DFT results

| crystal | space group | case | functional | remark | result | measured |
|---|---|---|---|---|---|---|
| Ge1 Si4 Sn3 | P2, No. 3 | - | DFT (r2SCAN) | - | lattice parameter a 5.867 Å; lattice parameter b 5.922 Å; cell length c 5.878 Å; density ρ 4.400 g cm⁻³; mean distance to the closest neighbouring atom 2.488 Å; β angle of the conventional unit cell 90.36 deg | - |
| Al4 In1 N5 | I4̄m2, No. 119 | - | hybrid DFT (HSE06) | - | lowest zone-center optical phonon frequency (negative if imaginary) 123.9 cm-1 | - |
| Cl6 In2 Na1 Y1 | R3, No. 146 | - | DFT (r2SCAN) | - | density ρ 3.109 g cm⁻³; mean distance to the closest neighbouring atom 2.756 Å; lattice parameter a 7.498 Å; cell length c 18.24 Å; mean Y-site bond distance (CN = 6) 2.638 Å | - |
| Na1 S2 Se1 Tl1 | Cc, No. 9 | - | DFT (r2SCAN) | - | V/N 27.4 Å3/atom | - |
| Cu1 Pt8 | I4/mmm, No. 139 | - | PET-OMat-S (machine-learned potential) | without LO-TO splitting | highest Γ-point phonon frequency 176 cm-1 | - |
| Ba1 Ga1 Pd1 Sr1 | R3m, No. 160 | - | DFT (r2SCAN) | - | V/N 36.7 Å3/atom | - |
| In1 Ir3 | Pm3̄m, No. 221 | - | DFT-PBEsol | - | bulk modulus 279 GPa | - |
| Ag1 Ba2 Cu3 O4 | C2/m, No. 12 | under 1.5 GPa | hybrid DFT (HSE06) | without LO-TO splitting | highest Γ-point phonon frequency 622 cm-1 | - |
| Ga1 N5 Sc2 Y2 | Immm, No. 71 | - | hybrid DFT (HSE06) | - | formation energy from the elements -1.50 eV atom⁻¹ | - |
| In4AlPAs4 | Imm2 | +3% uniaxial strain along [100] | SOGGA11 | - | V/N 27.3 Å3/atom | - |
| MgTa2O6 | P42/mnm | - | MACE-MPA-0+D3(BJ) (machine-learned potential) | without LO-TO splitting | highest Γ-point phonon frequency 881 cm-1 | - |
| K4 Li4 S1 Se1 Te2 | I4mm, No. 107 | - | HSEsol+SOC | doubtful | m_h* (harmonic average over directions) 0.696 m_e | - |
| Cd2 Ga1 Li1 S4 | I4̄2m, No. 121 | fixed LiZn₂GaS₄ cell | DFT (r2SCAN) | - | ε_s 7.5 | - |
| Hf1 Se10 Sn4 | P3̄m1, No. 164 | - | DFT (LDA) | - | calculated min. direct gap 0.784 eV | - |
| Cd4 Hg1 S4 Te1 | Imm2, No. 44 | +2% biaxial strain in (001), no Poisson relaxation | PET-OMat-S (machine-learned potential) | without LO-TO splitting | highest Γ-point phonon frequency 243 cm-1 | - |
| Ag1 Te2 Y1 | P2₁2₁2₁, No. 19 | - | PET-OMat-S (machine-learned potential) | - | formation energy from the elements -0.93 eV atom⁻¹ | - |
| As4 Be2 Si1 Sn1 | I4̄, No. 82 | (110)-plane biaxial strain: +0.8% | HISS | - | calculated min. direct gap 1.900 eV; strain energy 1.507 meV atom⁻¹; direction-averaged in-plane stress σ_ip (positive for tension) 1.474 GPa | - |
| heazlewoodite (trinickel disulphide) | - | - | rSCAN | doubtful: it includes the strain energy of another functional's geometry | formation energy from the elements -0.46 eV atom⁻¹ | formation enthalpy = -216 kJ/mol (298.15 K, high-temperature oxide-melt solution calorimetry) |
| Ca1 In1 P1 | P3m1, No. 156 | - | DFT-PBEsol | - | Debye characteristic temperature from elastic data 294.2 K | - |
| Ag1 Au1 Hf1 | I4mm, No. 107 | - | AM05 | - | calculated band gap 0.00 eV | - |
| N2 V1 W1 | Pmm2, No. 25 | - | DFT (r2SCAN) | - | bulk modulus 372 GPa | - |
| W2Ta | Cmmm | - | DFT (r2SCAN) | - | density ρ 18.44 g cm⁻³; mean distance to the closest neighbouring atom 2.759 Å; lattice parameter a 4.538 Å; lattice parameter b 13.59 Å; cell length c 3.203 Å; mean Ta-site bond distance (CN = 8) 2.783 Å | - |
| S3 Sn2 Te1 | P3̄m1, No. 164 | (0001)-plane biaxial strain: -0.5% | rVV10 | - | strain energy 0.426 meV atom⁻¹; direction-averaged in-plane stress σ_ip (positive for tension) -0.527 GPa | - |
| Co3 Ni1 Sc6 Zn2 | I4mm, No. 107 | - | DFT (LDA) | doubtful: it includes the strain energy of another functional's geometry | formation energy from the elements -0.43 eV atom⁻¹ | - |